Li2MgB4 in R-3m, no. 166, spin-orbit: if heavy | isotropic Eliashberg theory in r2SCAN | r2SCAN superconducting transition temperature from isotropic Eliashberg theory including any spin-orbit correction: 8.7 K
PaAsTe in P4/nmm | r2SCAN+D4 | maximum local magnetic moment: 0.76 μB | J_s: 0.00 T | Fermi-level spin polarization magnitude: 0.00 % | magnetic energy difference ΔE = E_other − E_FM (lowest-energy other order): -4.2 meV per magnetic atom
BaTlBi in F-43m, no. 216 | HSE06 | calculated lowest direct bandgap: 1.07 eV
TiSnWO6 in P2_1/c, no. 14 | HSE06 | calculated bandgap energy: 2.12 eV
Mg4Ni4GeSb3 in P-43m | r2SCAN+rVV10 | lowest principal plasma energy: 4.93 eV | ω_p,mid/ω_p,max (principal values): 1 | solar absorptance of a flat surface: 40 % | T_vis (daylight, 10 nm thick film): 65 % | plasmonic figure of merit −ε′/ε″ at 633 nm: 0.54 | reflectance (633 nm): 50 %
HgNiMn2O6 (1 1 3) surface in Cmcm, no. 63 | r2SCAN+U | specific surface energy: 1.04 J/m2
TiS2 in I-42d, no. 122 | HSE06 | atomic volume: 27.2 Å³/atom; vs observed: TiS2 (C2/m): volume = 39.12 Å³/atom (diffraction)
Sc2MgIr2Sb2 in P-4m2, no. 115, gap: HSE06 | Meep, on r2SCAN with the gap of HSE06 | mask-induced best-focus difference between two pitches: 6.8 nm | dense-line contrast of the mask: 92.8 %